Computed values

1. CGe3Si8 [No. 156]: PET-OMAD-S (machine-learned potential) (remark: without LO-TO splitting) highest Γ-point phonon frequency 732 1/cm
2. CeC2 [No. 139]: DFT (r2SCAN) (remark: without LO-TO splitting) highest Γ-point phonon frequency 1570 1/cm
3. YFI2 [No. 194]: HSE06+D3 (remark: without LO-TO splitting) highest Γ-point phonon frequency 301 1/cm
4. theta-Al2O3, -1.5% strain along [010], no Poisson relaxation: DFT (r2SCAN) (remark: without LO-TO splitting) highest Γ-point phonon frequency 853 1/cm; vs measured: unstrained Al2O3 (corundum, R-3c): highest zone-centre phonon 751 cm⁻¹ (ceramic, Raman backscattering)
5. SrCuRuGe2 [I-4m2]: MACE-MPA-0 (machine-learned potential) (remark: without LO-TO splitting) highest Γ-point phonon frequency 208 1/cm
6. In5Ga2Sb3As4 [No. 160]: BEEF-vdW (remark: without LO-TO splitting) highest Γ-point phonon frequency 225 1/cm
7. Na2Fe2OTe2 [No. 139]: CHGNet 0.3.0 (machine-learned potential) (remark: without LO-TO splitting) highest Γ-point phonon frequency 285 1/cm
8. CdGa2GeAs4 [No. 121]: DFT (r2SCAN) (remark: without LO-TO splitting) highest Γ-point phonon frequency 269 1/cm
9. rhombohedral BiFeO3 [R3c], -0.5% uniaxial strain along [0001]: DFT (PBEsol) (remark: without LO-TO splitting) highest Γ-point phonon frequency 563 1/cm; vs measured: unstrained BiFeO3 (rhombohedral R3c): highest zone-centre phonon 525 cm⁻¹ (bulk sample, E mode, Raman spectroscopy)
10. GeSi8C [No. 160], (10-10) plane strained biaxially by +0.5%: DFT (PBEsol) (remark: without LO-TO splitting) highest Γ-point phonon frequency 718 1/cm
11. LiVF6 [No. 225]: PET-MAD-S 1.6 (machine-learned potential) (remark: without LO-TO splitting) highest Γ-point phonon frequency 694 1/cm
12. TaNb2AsSb2 [No. 44]: PET-OMAD-S (machine-learned potential) (remark: without LO-TO splitting) highest Γ-point phonon frequency 261 1/cm
13. Ga2PbBr6 [No. 146], (0001) plane strained biaxially by -3%: HSE06+D3 (remark: without LO-TO splitting) highest Γ-point phonon frequency 313 1/cm
14. AuAg2Zn [No. 123]: PET-OMAD-S (machine-learned potential) (remark: without LO-TO splitting) highest Γ-point phonon frequency 177 1/cm
15. NaAgGe2H6 [Pm]: PET-OMat-S (machine-learned potential) (remark: without LO-TO splitting) highest Γ-point phonon frequency 1851 1/cm
16. Mn2P [No. 140]: DFT (PBEsol) (remark: without LO-TO splitting) highest Γ-point phonon frequency 512 1/cm